HSE12s gives trigonal Zr$_{2}$Te in #164 a computed band gap of 0.00 eV.

HSE predicts that tetragonal BaHgSbH in #129 has a computed band gap of 0.00 eV.

HSE predicts that orthorhombic TlIn$_{4}$I$_{2}$Br$_{3}$ in #44 has a computed band gap of 1.93 eV.

r²SCAN gives tetragonal BaGaGeF in #129 a computed band gap of 0.00 eV.

DFT-LDA gives orthorhombic Y$_{2}$PtAu in #38 a computed band gap of 0.00 eV.

DFT-LDA predicts that tetragonal NbSn$_{2}$ in #140 has a computed band gap of 0.00 eV. As measured, NbSn2 (Fddd) has a band gap of 0 eV (a metal, no gap).

HSE predicts that monoclinic InAl$_{3}$Ga$_{3}$P$_{4}$Sb$_{3}$ in #8 (ε$_{biax}$ = -1.5% in the (001) plane) has a computed band gap of 0.90 eV.

rVV10 predicts that trigonal ordered MoSe$_{1.25}$Te$_{0.75}$ in #156 has a computed band gap of 0.30 eV.

rMS-RPBEl gives tetragonal cadmium orthosilicate (Cd$_{2}$SiO$_{4}$) in #122 a computed band gap of 1.97 eV.

GGA-PBEsol gives orthorhombic CaTiN$_{2}$ in #59 a computed band gap of 0.61 eV.

GGA-PBEsol predicts that orthorhombic SrScAgS$_{3}$ in #63 has a computed band gap of 1.19 eV.

MVS gives ScInAl2N4 in P2/m (at 6 GPa) a computed band gap of 2.37 eV.

HSE predicts that trigonal PtPbBiO$_{6}$ in #149 has a computed band gap of 0.00 eV.

HISS predicts that tetragonal LaAg$_{2}$Al$_{2}$ in #139 (at the lattice parameters of LaAg$_{2}$Sn$_{2}$) has a computed band gap of 0.00 eV.

PBEsol+DMFT gives cubic CoMn in #221 a computed band gap of 0.00 eV.

GW (G₀W₀@HSE06) predicts that tetragonal boron antimonide (BSb) in #136 has a computed band gap of 1.11 eV.

r²SCAN gives tetragonal CaNb$_{2}$Ir$_{2}$ in #139 a computed band gap of 0.00 eV.

TASK gives Mg4SSe2Te in R3m a computed band gap of 3.62 eV.

rSCAN gives 2H-elemental silicon (ε$_{biax}$ = -3% in the (10$\bar{1}$0) plane) a computed band gap of 0.00 eV. In the lab, unstrained Si (4-layer polytype, P63/mmc) shows a band gap of 1.2 eV (optical transmission).

DD-RSH-CAM predicts that monoclinic selenium disulphide (SeS$_{2}$) in #5 ([010] axis strained uniaxially by +0.5%) has a computed band gap of 2.60 eV.

r2SCAN+SOC predicts that L12-ordered AuNi$_{3}$ (at the lattice parameters of AuCu$_{3}$) has a computed band gap of 0.00 eV.

r²SCAN gives rhombohedral B$_{3}$AlP$_{2}$As$_{2}$ in #160 a computed band gap of 0.00 eV.

HSE predicts that monoclinic RbAgSeTe$_{2}$ in #15 (remark: doubtful) has a computed band gap of 0.31 eV.

DD-RSH-CAM predicts that monoclinic Ba$_{2}$Nb$_{2}$O$_{7}$ in #12 ([010] axis strained uniaxially by +3%) has a computed band gap of 7.67 eV.